PdCo3SiGe3 in No. 8, ε_biax = -1.6% in the (100) plane; r²SCAN; lattice constant a 11.84 Å; lattice constant b 3.532 Å; lattice constant c 5.344 Å; density 8.268 g/cm³; mean distance to the nearest neighbour 2.309 Å; shortest distance from Co to its first shell of neighbours 2.211 Å
La4Bi3Te in No. 13, ε_biax = +0.5% in the (100) plane; r²SCAN; lattice constant a 8.072 Å; lattice constant b 9.413 Å; lattice constant c 8.151 Å; density 7.462 g/cm³; mean distance to the nearest neighbour 3.300 Å; shortest distance from Bi to its first shell of neighbours 3.288 Å
Pb2Sn2STe3 in Pmmm; r²SCAN; lattice constant a 4.475 Å; lattice constant b 6.343 Å; lattice constant c 8.960 Å; density 6.965 g/cm³; mean distance to the nearest neighbour 3.116 Å
CrPd12 in No. 204; PBEsol (remark: not the ground state); lattice constant a 7.271 Å; density 11.48 g/cm³; mean distance to the nearest neighbour 2.602 Å
ordered K0.5Na0.5Sr0.5Ca0.5Br3 in No. 146; HSE06; lattice constant a 7.766 Å; lattice constant c 20.40 Å; density 3.129 g/cm³; mean distance to the nearest neighbour 2.976 Å
ordered Mg0.4Cd0.6S0.6Se0.4 in No. 44, -0.5% [001] uniaxial strain; HSE06; lattice constant a 4.189 Å; lattice constant b 4.196 Å; lattice constant c 29.17 Å; density 4.146 g/cm³; mean distance to the nearest neighbour 2.529 Å; shortest distance from Cd to its first shell of neighbours 2.554 Å
BaSr2Ti3O9 in P-3m1; r²SCAN; lattice constant a 5.577 Å; lattice constant c 6.824 Å; density 5.421 g/cm³; mean distance to the nearest neighbour 2.129 Å; shortest distance from Ba to its first shell of neighbours 2.789 Å; longest distance from Ba to its first shell of neighbours 2.814 Å
rhombohedral Sb2Te3; HSE06+D3; lattice constant a 4.261 Å; lattice constant c 30.63 Å; density 6.478 g/cm³; mean distance to the nearest neighbour 3.015 Å; shortest distance from Te to its first shell of neighbours 2.981 Å; longest distance from Te to its first shell of neighbours 3.148 Å; vs measured: a = 4.26 Å (rhombohedral tetradymite type), density = 6.5 g/cm³ (rhombohedral)
ZrFe5B2 in Immm, no spin; r²SCAN; lattice constant a 3.279 Å; lattice constant b 6.239 Å; lattice constant c 8.102 Å; density 7.856 g/cm³; mean distance to the nearest neighbour 2.139 Å
Zr3Si3N8 in R3; r²SCAN; lattice constant a 9.243 Å; lattice constant c 6.717 Å; density 4.711 g/cm³; mean distance to the nearest neighbour 1.802 Å
Pb3HgS4 in No. 25; r²SCAN; lattice constant a 4.230 Å; lattice constant b 11.65 Å; lattice constant c 4.213 Å; density 7.600 g/cm³; mean distance to the nearest neighbour 2.784 Å
Ca2Ir3As4 in No. 99, -1.5% [001] uniaxial strain; r²SCAN; lattice constant a 4.171 Å; lattice constant c 9.803 Å; density 9.312 g/cm³; mean distance to the nearest neighbour 2.589 Å; shortest distance from As to its first shell of neighbours 2.373 Å; longest distance from As to its first shell of neighbours 2.526 Å
Pd8Sn2Bi in C2/m, -0.8% uniaxial strain along [100]; r²SCAN; lattice constant a 14.68 Å; lattice constant b 4.105 Å; lattice constant c 6.496 Å; density 11.56 g/cm³; mean distance to the nearest neighbour 2.684 Å; shortest distance from Sn to its first shell of neighbours 2.666 Å
CrRh2Pb in No. 139, ε_biax = +1% in the (001) plane; r²SCAN; lattice constant a 4.208 Å; lattice constant c 7.261 Å; density 12.01 g/cm³; mean distance to the nearest neighbour 2.779 Å; shortest distance from Cr to its first shell of neighbours 2.779 Å; longest distance from Cr to its first shell of neighbours 2.976 Å
ordered NiGe1.5Si0.5 in No. 39; r²SCAN; lattice constant a 5.655 Å; lattice constant b 10.76 Å; lattice constant c 5.654 Å; density 7.016 g/cm³; mean distance to the nearest neighbour 2.436 Å; shortest distance from Ge to its first shell of neighbours 2.441 Å
Mg4HgPbSe4Te2 in No. 8, ε_biax = +3% in the (010) plane; HSE06; lattice constant a 7.846 Å; lattice constant b 13.33 Å; lattice constant c 7.232 Å; density 4.726 g/cm³; mean distance to the nearest neighbour 2.673 Å; shortest distance from Te to its first shell of neighbours 2.775 Å
ZrMoSi in No. 62, ε_biax = +0.75% in the (001) plane; r²SCAN; lattice constant a 7.042 Å; lattice constant b 3.551 Å; lattice constant c 8.182 Å; density 6.989 g/cm³; mean distance to the nearest neighbour 2.610 Å; shortest distance from Zr to its first shell of neighbours 2.769 Å
S in No. 139; r2SCAN+D3(BJ); lattice constant a 3.048 Å; lattice constant c 9.493 Å; density 2.414 g/cm³; mean distance to the nearest neighbour 1.879 Å; vs measured: S (S8 molecular solid, Fddd): density = 2.07 g/cm³ (298 K)
Sc6CuGa2 in No. 189; r²SCAN; lattice constant a 7.866 Å; lattice constant c 3.490 Å; density 4.198 g/cm³; mean distance to the nearest neighbour 2.844 Å
ordered Hf2.5Ti0.5CN2 in No. 12, ε_biax = +0.5% in the (001) plane; r²SCAN; lattice constant a 16.60 Å; lattice constant b 3.205 Å; lattice constant c 5.536 Å; density 12.19 g/cm³; mean distance to the nearest neighbour 2.239 Å; shortest distance from C to its first shell of neighbours 2.222 Å
AsS in C2/c, at 6 GPa; HSE06+D3; lattice constant a 9.304 Å; lattice constant b 8.401 Å; lattice constant c 8.498 Å; density 4.404 g/cm³; mean distance to the nearest neighbour 2.215 Å; shortest distance from S to its first shell of neighbours 2.209 Å; vs measured: AsS (P21/c) at ambient pressure: density = 3.5 g/cm³; AsS (C2/c): a = 9.956, b = 9.308, c = 8.869 Å (single crystal, 298 K, single-crystal X-ray diffraction, on the paper's own axes)
Hg2MgSTe2 in No. 119, ε_biax = -0.5% in the (110) plane; HSE06; lattice constant a 4.486 Å; lattice constant c 18.73 Å; density 6.280 g/cm³; mean distance to the nearest neighbour 2.697 Å; shortest distance from S to its first shell of neighbours 2.623 Å; longest distance from S to its first shell of neighbours 2.623 Å
Ta3Mo5 in No. 44, pressure: 2 GPa; r²SCAN; lattice constant a 3.192 Å; lattice constant b 4.506 Å; lattice constant c 18.09 Å; density 13.05 g/cm³; mean distance to the nearest neighbour 2.728 Å; shortest distance from Ta to its first shell of neighbours 2.713 Å
NiRhF6 in No. 149; r²SCAN; lattice constant a 4.784 Å; lattice constant c 4.553 Å; density 5.070 g/cm³; mean distance to the nearest neighbour 1.938 Å